GeBiSb3Te7 [P3m1]
functional: HSE06@PBE
remark: doubtful: the step to a band edge, which was taken from another method's bands, may not hold here
theoretical band gap: 0.35 eV

Co6Ge3Si3V [P6mm, no. 183]
functional: PW91
theoretical band gap: 0.00 eV

AgNbO3 [Pm-3m], on the lattice of NaNbO3
functional: PBEsol+SOC
theoretical band gap: 1.34 eV
measured: unstrained AgNbO3 (phase not stated): band gap 2.9 eV

SSeSn [P3m1, no. 156]
functional: HSE06@PBE
theoretical band gap: 1.38 eV
measured: SSeSn (alloy, P-3m1): band gap 1.59 eV (nanostructure, diffuse reflectance)

In2MgS2Se2 [C2, no. 5]
functional: PBE0@PBE
theoretical band gap: 3.08 eV

Co2PtNi [Cmmm], -2.25% uniaxial strain along [001]
functional: PBEsol
theoretical band gap: 0.00 eV

Pb3STe2 [I4/mmm], -1.6% biaxial strain in the (001) plane
functional: HSE03
theoretical band gap: 0.43 eV

AlBiO6Sc2 [R3, no. 146], +2.25% shear strain between [11-20] and [0001]
functional: r2SCANh
theoretical band gap: 3.59 eV

C2HfSi [P3m1, no. 156], +1.5% shear strain between [1-100] and [0001]
functional: HSE06@PBE
theoretical band gap: 1.86 eV

AlFeLa2O6 [R-3, no. 148], +1.5% biaxial strain in the (0001) plane
functional: PBE
remark: not the ground state
theoretical band gap: 0.72 eV

Pd5SiSn [R3m], at 8 GPa
functional: PBE
theoretical band gap: 0.00 eV

NaLiTaNbO6 [C2], +1% biaxial strain in the (100) plane
functional: HSE06@PBE
theoretical band gap: 5.81 eV

barium monosilicide [Cmcm, no. 63], at 1 GPa
functional: PBE
theoretical band gap: 0.00 eV

Si2Sn [I-4m2, no. 119]
functional: HSE06
theoretical band gap: 0.90 eV

MoS4W [P-6m2, no. 187], -1% biaxial strain in the (0001) plane
functional: PBE+D3(BJ)
theoretical band gap: 0.81 eV
measured: unstrained MoS4W (alloy, P63/mmc): band gap 1.4 eV (photoluminescence at ambient conditions)

BInN2 [P3m1, no. 156]
functional: GW (G₀W₀@PBE)
theoretical band gap: 1.39 eV

BO4Sb [I-4, no. 82]
functional: LDA
theoretical band gap: 2.75 eV

IrRhCo8 [P3m1], +1.5% biaxial strain in the (0001) plane, other dimensions held
functional: PBE
theoretical band gap: 0.00 eV

In2NP [P-6m2, no. 187]
functional: rev-vdW-DF2
theoretical band gap: 0.00 eV

Br2Cl3F3 [Cm, no. 8], -3.6% uniaxial strain along [010]
functional: PBE0
theoretical band gap: 3.59 eV

CuSn4 [Ccce, no. 68], +3% biaxial strain in the (010) plane
functional: PBE
theoretical band gap: 0.00 eV

TlBiS2 [R-3m]
functional: HSE06@PBE
theoretical band gap: 0.87 eV
measured: band gap 0.4 eV

Br4SnSr [P4/nmm, no. 129], at 3 GPa
functional: r2SCAN+rVV10
theoretical band gap: 2.62 eV

orthorhombic perovskite NbO3Sr
functional: BLYP
theoretical band gap: 0.00 eV

AlN3ScY [P3m1, no. 156]
functional: r2SCANh
theoretical band gap: 1.33 eV

K2AgGaCl6 [Fm-3m]
functional: HSE06@PBE
theoretical band gap: 2.04 eV

Bi [C2/m]
functional: RPBE
theoretical band gap: 0.00 eV
measured: Bi (phase not stated): band gap 0.8 eV (monolayer, planar honeycomb bonded to SiC(0001), topologically nontrivial gap)

GeSi3C4 [Cm], +4.5% shear strain between [001] and [010]
functional: GFN1-xTB (tight binding)
theoretical band gap: 2.72 eV

AsBGaP [R3m, no. 160], +1.5% uniaxial strain along [1-100], other dimensions held
functional: r2SCAN
theoretical band gap: 0.92 eV

hcp Cd [P63/mmc], +1% biaxial strain in the (0001) plane
functional: PBE
theoretical band gap: 0.00 eV
measured: unstrained Cd (P63/mmc): band gap 0 eV (a metal, no gap)

BaCaCl2F2 [R-3m, no. 166]
functional: PBEsol
theoretical band gap: 3.16 eV

geikielite (magnesium titanate), at 2.5 GPa
functional: PBE
theoretical band gap: 3.65 eV
measured: MgTiO3 (geikielite, R-3) at ambient pressure: band gap 3.7 eV